Within HLE17, CsYTe3O8 (space group #148) (on the r2SCAN structure) is found to have a computed electronic band gap of 4.08 eV. Within PBE+D3, zinc blende magnesium sulfide is found to have a computed electronic band gap of 3.56 eV. alpha-cobalt(II) iodide (space group #164) (on the r2SCAN+U+rVV10 structure) was studied in G0W0@r2SCAN+U with spin-orbit coupling, where its computed electronic band gap equals 2.98 eV. Within PBE0, Ba2B6O9(OH)4 (space group #4) (on the r2SCAN structure) is found to have a computed electronic band gap of 7.99 eV. post-perovskite CaPtO3 was studied in revTPSS, where its computed electronic band gap equals 1.39 eV. Within G0W0@r2SCAN, silver chromate (space group #62) (on the r2SCAN structure) is found to have a computed electronic band gap of 2.30 eV. Measurements on it find a band gap of 1.75 eV (powder). Heusler Ru2HfSn (space group Fm-3m) was studied in PBE0, where its computed electronic band gap equals 0.94 eV. Within r2SCANh, Cs2HgSe2 (space group #55) (on the r2SCAN+rVV10 structure) is found to have a computed electronic band gap of 2.87 eV. Measurements on it find an optical gap of 2.9 eV (powder, diffuse reflectance onset). Within r2SCAN+D3, B1 strontium telluride is found to have a computed electronic band gap of 2.12 eV. Experimentally, SrTe (Fm-3m) has a smallest direct gap of 3.6 eV (optical spectroscopy). Cs2ZnGe3Te8 (space group #19) (on the r2SCAN+rVV10 structure) was studied in G0W0@HSE06, where its computed electronic band gap equals 1.56 eV. As measured, Cs2ZnGe3Te8 (P212121) has a band gap of 1.07 eV (orthorhombic). Within HSE06 with spin-orbit coupling, rock salt zirconium carbide (space group #225) (on the r2SCAN structure) is found to have a computed electronic band gap of 0.00 eV. Zn2MoO4(TeO3) (space group #4) (on the r2SCAN structure) was studied in HSE06 hybrid DFT, where its computed electronic band gap equals 4.80 eV. Within G0W0@r2SCAN, plus r2SCAN's shift by spin-orbit coupling, rock-salt BaO (space group Fm-3m) (on the r2SCAN structure) is found to have a computed electronic band gap of 3.81 eV. As measured, it has a band gap of 4.2 eV (single crystal). Within vdW-DF2, monticellite (calcium magnesium orthosilicate) is found to have a computed electronic band gap of 4.49 eV. cubic elpasolite Cs2KMnF6 was studied in HSE06 hybrid DFT, where its computed electronic band gap equals 3.68 eV. Cs2In2(Te4O10)(TeO3)2 (space group #2) was studied in vdW-DF2, where its computed electronic band gap equals 2.91 eV. Within r2SCAN+rVV10, neodymium vanadate (space group #141) (remark: 4f levels left out) is found to have a computed electronic band gap of 3.37 eV. Measurements on it find an optical gap of 3.72 eV (zircon, single crystal, 298 K, UV-vis absorption). Within HSE06+D3, NbS2Cl2 (space group C2/m) is found to have a computed electronic band gap of 2.40 eV. When it is measured, the band gap is 1.89 eV (single crystal, 298 K, indirect, optical absorption). NaSc(SeO3)2 (space group Pnma) was studied in GGA-PBE, where its computed electronic band gap equals 3.90 eV. In experiments on NaSc(SeO3)2 (Pnma), the optical gap is 5.5 eV (298 K, UV-vis diffuse reflectance). Within HLE17, Ba2GaSe4 (space group #14) (on the r2SCAN+rVV10 structure) is found to have a computed electronic band gap of 1.51 eV. As measured, Ba2GaSe4 (P21/c) has a band gap of 1.63 eV (UV/vis/NIR diffuse reflectance). Within PBE0, marcasite ruthenium diphosphide is found to have a computed electronic band gap of 1.69 eV. Measurements on it find an optical gap of 0.8 eV (300 K, direct). PbCuAsS3 (space group Pmn21) (on the r2SCAN structure) was studied in PBEsol with ACBN0's U's, where its computed electronic band gap equals 1.21 eV. As measured, it has a band gap of 1.33 eV (295 K). Within HSEsol, Li2O (space group Fm-3m) is found to have a computed electronic band gap of 6.58 eV. In the lab, it shows an optical gap of 6.6 eV (optical absorption). Within HSE06 hybrid DFT, rock salt lead sulfide is found to have a computed electronic band gap of 0.89 eV. Experimentally, it has a band gap of 0.41 eV (cubic, 298 K).